First-principles data

AFQMC, under hydrostatic pressure gives chalcopyrite CdGeAs2 (lattice parameters and atomic positions from r2SCAN+rVV10) (remark: in a supercell of 8 atoms, carried to the infinite crystal by the RPA) a B0 of 73 GPa. Experiment gives it a bulk modulus of 69.9 GPa (from the measured elastic constants of Hailing et al. 1982).

PBE+D3 predicts that hedenbergite (CaFeSi2O6) has a C33 of 238 GPa, a C44 of 48.6 GPa and a C66 of 64.4 GPa.

optB86b-vdW gives α-Zn3P2 (space group P4_2/nmc, #137) a formation energy from the elements of -0.2 eV atom⁻¹. Experiment gives Zn3P2 (P42/nmc) a formation enthalpy of -159 kJ/mol (298 K, relative to white phosphorus).

BEEF-vdW gives alpha-BeH2 (space group Ibam, #72) a calculated energy band gap of 6.2 eV.